Ga₄Br₇ [R-3m, rhombohedral] by PET-MAD-S 1.6 (machine-learned potential) => enthalpy of formation -0.87 eV atom⁻¹
Sn₄S₅SeTe₂ [Cm, monoclinic] by r²SCAN (remark: doubtful: it includes the strain energy of another functional's geometry) => enthalpy of formation -0.36 eV atom⁻¹
Li₂MoFe₃O₈ [Cmc2₁, orthorhombic] by PBE+U => enthalpy of formation -1.93 eV atom⁻¹
antiperovskite Co₃ZnN by GGA-PBEsol (remark: doubtful: it includes the strain energy of another functional's geometry) => enthalpy of formation -0.15 eV atom⁻¹
Li₆CS [P-6m2, hexagonal] by r²SCAN => enthalpy of formation -0.38 eV atom⁻¹
HfGe₂TiO₈ [Pmm2, orthorhombic] by optB88-vdW (remark: doubtful: it includes the strain energy of another functional's geometry) => enthalpy of formation -2.46 eV atom⁻¹
Cu2ClI [P4mm] by PBE+D3(BJ) => enthalpy of formation -0.31 eV atom⁻¹
RbLaAsCl [R3m, rhombohedral] by PET-OMAD-S (machine-learned potential) => enthalpy of formation -1.45 eV atom⁻¹
Mo4S5Se3 [Pm], Pm order with 25% unlike pairs by r2SCAN+rVV10 (remark: doubtful: it includes the strain energy of another functional's geometry) => enthalpy of formation -0.93 eV atom⁻¹
Pb3ZrNb2O9 [Pm] by GGA-PBE => enthalpy of formation -2.16 eV atom⁻¹
BiSbTe₃ [R3m, rhombohedral] by MS2 (remark: doubtful: it includes the strain energy of another functional's geometry) => enthalpy of formation -0.16 eV atom⁻¹
cubic LaAlO3 [Pm-3m] by DFT-LDA => enthalpy of formation -3.66 eV atom⁻¹; vs experimental value: LaAlO3 (perovskite, R-3c): formation enthalpy -1801.6 kJ/mol (298 K)
BeCaO₂ [I-42d, tetragonal] by MACE-MPA-0 (machine-learned potential) => enthalpy of formation -2.81 eV atom⁻¹
CsW₂N₆ [Fd-3m, cubic] by GGA-PBE => enthalpy of formation 0.55 eV atom⁻¹
SrSnBi₂ [I4/mmm, tetragonal] by BLYP (remark: doubtful: it relaxed to a cell whose proportions differ from the given one's by over 8%) => enthalpy of formation -0.36 eV atom⁻¹
In₃Li₅O₄ [Pm, monoclinic] by GGA-PBEsol (remark: doubtful: it includes the strain energy of another functional's geometry) => enthalpy of formation -1.23 eV atom⁻¹
AlB₄N₃As₂ [Cm, monoclinic] by GGA-PBE (remark: doubtful: it includes the strain energy of another functional's geometry) => enthalpy of formation -0.37 eV atom⁻¹
NiIn₂O₄ spinel by rVV10 => enthalpy of formation -1.32 eV atom⁻¹
HfTi₃Si₂Ge₂ [Pm, monoclinic] by GGA-PBE => enthalpy of formation -0.67 eV atom⁻¹
KNbO3 [Pm-3m] by rSCAN => enthalpy of formation -2.69 eV atom⁻¹; vs experimental value: KNbO3 (orthorhombic perovskite, Amm2): formation enthalpy -1336 kJ/mol, or -2.769 eV/atom (powder, 298 K, oxide melt solution calorimetry with thermochemical cycle)
ZrSi₅N₈ [I-4, tetragonal] by GGA-PBE => enthalpy of formation -0.92 eV atom⁻¹
LuGa₂AlO₆ [R3, rhombohedral] by revPBE+D3(BJ) (remark: doubtful: it includes the strain energy of another functional's geometry) => enthalpy of formation -2.47 eV atom⁻¹
KTiOSe [Pmm2, orthorhombic] by GGA-PBE => enthalpy of formation -1.58 eV atom⁻¹
AuAsF4 [Cmmm] by PET-MAD-S 1.6+D3(BJ) (machine-learned potential) => enthalpy of formation -1.36 eV atom⁻¹
Sr2ZrPbO6 [Amm2] by GGA-PBE (remark: doubtful: it includes the strain energy of another functional's geometry) => enthalpy of formation -2.43 eV atom⁻¹
Ti₂WCN₂ [Imm2, orthorhombic] by GGA-PBE => enthalpy of formation -1.16 eV atom⁻¹
CuBiNb₂O₆ [Pmm2, orthorhombic] by GGA-PBEsol => enthalpy of formation -1.84 eV atom⁻¹
ZnO [F-43m] by GGA-PBE => enthalpy of formation -1.43 eV atom⁻¹; vs experimental value: ZnO (wurtzite, P63mc): formation enthalpy -83.2 kcal/mol
ReTe₂ (rhenium ditelluride) [P6₃/mmc, hexagonal] by r²SCAN (remark: doubtful: it includes the strain energy of another functional's geometry) => enthalpy of formation 0.14 eV atom⁻¹
WMoSe₄ [P-3m1, trigonal] by PBE+D3(BJ) => enthalpy of formation -0.62 eV atom⁻¹
Mg₄HfSnO₈ [P2/m, monoclinic] by MACE-MPA-0 (machine-learned potential) => enthalpy of formation -2.76 eV atom⁻¹
Ga₂Al₃BSb₆ [P3m1, trigonal] by PET-OMAD-S (machine-learned potential) => enthalpy of formation 0.06 eV atom⁻¹